crystal  space group  system  measured  functional  average volume per atom [Å³/atom]
NbBi  I-4  -  -  DFT (r2SCAN)  26.3
In15Mo8SbO48  Cmm2  -  -  r2SCANh  12.1
Ni6ZnGa5  P-3m1  -  -  DFT (r2SCAN)  11.9
Zn2V2O7  P-1  no spin  Zn2V2O7 (C2/m): volume 12.71 Å³/atom (diffraction)  r2SCANh  12.8